When Mg1 O6 V2 (C2/m, No. 12) is calculated with GGA-PBEsol, the unit-cell parameter a is 9.869 Å, the lattice parameter b is 3.460 Å, the lattice constant c is 7.013 Å, the theoretical density is 3.111 g/cc, the average distance from each atom to its closest neighbor is 1.735 Å and the lattice parameter β (conventional cell) is 97.96 °. In the lab, it shows a = 9.28, b = 3.501, c = 6.731 Å (powder, X-ray diffraction, on the paper's own axes).
When Al2 C4 Ta3 Ti3 (P-3m1, No. 164) is calculated with GGA-PBE, the unit-cell parameter a is 3.097 Å and the lattice constant c is 18.93 Å.
When the Sn_Zr defect (site 2 of 2) in Mo1 N4 Zr3 (P-6m2, No. 187) (1 in every 12 substituted) is calculated with GGA-PBE, the unit-cell parameter a is 3.111 Å, the lattice constant c is 11.19 Å, the average nearest-neighbor distance at the 6-coordinate dopant site is 2.384 Å and the volume change per atom is 1.279 %.
We ran PBE+D3(BJ) on the Ge_Ga defect (site 3 of 4) in Ga4 S3 Se1 (P3m1, No. 156) (1 in every 16 substituted) and found that its unit-cell parameter a is 3.664 Å, its lattice constant c is 15.63 Å, its average nearest-neighbor distance at the 4-coordinate dopant site is 2.457 Å and its volume change per atom is 0.423 %.